With GW (G0W0 from PBE), we obtain for Ge4SSe2Te (No. 6) (-2% biaxial strain in the (001) plane) a calculated smallest direct gap of 0.816 eV.
With AM05, we obtain for fluorite ThO2 a calculated smallest direct gap of 4.517 eV. Measurements on ThO2 (Fm-3m) find a band gap of 5.4 eV (fluorite (cubic), single crystal, spectroscopic ellipsometry).
Calculations on ThTi2O6 (C2/m) (+2% uniaxial strain along [001]) with PBEsol yield a calculated smallest direct gap of 3.245 eV.
With HSE06, we obtain for TiSnGe2O8 (No. 65) (on the lattice of HfSnGe2O8) a calculated smallest direct gap of 3.455 eV.